{"compound": "ZnSn4SeTe4", "space_group": "I4mm", "method": "SG4", "V/N [Å3/atom]": 28}
{"compound": "Cs2AcLaTeS3", "space_group": "Pm", "method": "MACE-MPA-0+D3(BJ) (machine-learned potential)", "V/N [Å3/atom]": 35}
{"compound": "Pb2CdS2Se", "space_group": "Cm", "method": "mBEEF", "V/N [Å3/atom]": 29}
{"compound": "BaBi2O4", "space_group": "C2/m", "system": "at 3 GPa", "method": "r2SCAN+D3(BJ)", "V/N [Å3/atom]": 18}
{"compound": "Ca2Rh2Zn", "space_group": "Immm", "method": "r2SCAN+SOC", "V/N [Å3/atom]": 20}
{"compound": "YTl2BiS4", "space_group": "P2/m", "method": "r²SCAN", "V/N [Å3/atom]": 27}
{"compound": "antiperovskite Ca3NBi", "experiment": "volume 23.36 Å³/atom (diffraction)", "method": "DFT-LDA", "V/N [Å3/atom]": 22}
{"compound": "Te2SeSO8", "space_group": "Cm", "system": "+1% equibiaxial strain in (010)", "method": "r²SCAN", "V/N [Å3/atom]": 16}
{"compound": "Pb4STe3", "space_group": "R-3m", "method": "DFT-LDA", "V/N [Å3/atom]": 30}
{"compound": "zinc-blende MgSe", "space_group": "F-43m", "system": "at 0.5 GPa", "method": "GGA-PBEsol", "V/N [Å3/atom]": 26}
{"compound": "KAuS2", "space_group": "P4/mbm", "method": "PET-OMat-S (machine-learned potential)", "V/N [Å3/atom]": 26}
{"compound": "ZnHfN2", "space_group": "P3m1", "method": "r²SCAN", "V/N [Å3/atom]": 12}
{"compound": "TiGeSi2O8", "space_group": "Immm", "system": "+0.8% equibiaxial strain in (001)", "method": "MACE-MPA-0 (machine-learned potential)", "V/N [Å3/atom]": 9}
{"compound": "wurtzite zinc selenide", "space_group": "P6_3mc", "system": "+1% equibiaxial strain in (11-20)", "experiment": "unstrained ZnSe (P63mc): volume 22.39 Å³/atom (diffraction)", "method": "r²SCAN", "V/N [Å3/atom]": 23}
{"compound": "Na2TlPS4", "space_group": "I-42m", "method": "MACE-MPA-0 (machine-learned potential)", "V/N [Å3/atom]": 26}
{"compound": "Si5C3", "space_group": "I-42m", "system": "+3% uniaxial deformation along [001]", "method": "non-SCC DFTB (tight binding)", "V/N [Å3/atom]": 15}
{"compound": "RhAl3S6", "space_group": "R-3", "system": "+0.8% uniaxial deformation along [0001]", "method": "GGA-PBEsol", "V/N [Å3/atom]": 17}
{"compound": "HgZn4Se4Te", "space_group": "Imm2", "method": "r²SCAN", "V/N [Å3/atom]": 25}
{"compound": "Au2Ca2BiSb", "space_group": "P-4m2", "method": "PET-MAD-S 1.6 (machine-learned potential)", "V/N [Å3/atom]": 27}
{"compound": "CaAlF6", "space_group": "Fm-3m", "method": "SevenNet-l3i5 (machine-learned potential)", "V/N [Å3/atom]": 17}
{"compound": "Ti3S2Se3Te", "space_group": "P3m1", "method": "DFT-LDA", "V/N [Å3/atom]": 20}
{"compound": "Mg4GeSiO8", "space_group": "P3m1", "method": "rigid-ion Morse (force field)", "V/N [Å3/atom]": 11}
{"compound": "Hf2NbC2", "space_group": "R-3m", "method": "GGA-PBEsol", "V/N [Å3/atom]": 14}
{"compound": "ScLaPt2Al2", "space_group": "P-3m1", "system": "at 8 GPa", "method": "MACE-MPA-0 (machine-learned potential)", "V/N [Å3/atom]": 19}
{"compound": "BaCaPt2N2", "space_group": "P-4m2", "method": "r²SCAN", "V/N [Å3/atom]": 19}
{"compound": "Zr2Fe2Al", "space_group": "Immm", "system": "+3% uniaxial deformation along [100]", "method": "SevenNet-l3i5 (machine-learned potential)", "V/N [Å3/atom]": 16}
{"compound": "NaGaTe2", "space_group": "P-4m2", "method": "PBEsol+D3(BJ)", "V/N [Å3/atom]": 32}
{"compound": "BaSbAs", "space_group": "Amm2", "system": "at 3 GPa", "method": "r2SCAN+SOC", "V/N [Å3/atom]": 31}
{"compound": "YInSTe", "space_group": "R3m", "method": "optPBE-vdW", "V/N [Å3/atom]": 31}
{"compound": "WPtAgAl", "space_group": "F-43m", "method": "TM", "V/N [Å3/atom]": 15}
{"compound": "Sn2PbSi5", "space_group": "P-42m", "method": "r2SCAN+SOC", "V/N [Å3/atom]": 26}
{"compound": "K2SnWO6", "space_group": "Fm-3m", "method": "r²SCAN", "V/N [Å3/atom]": 13}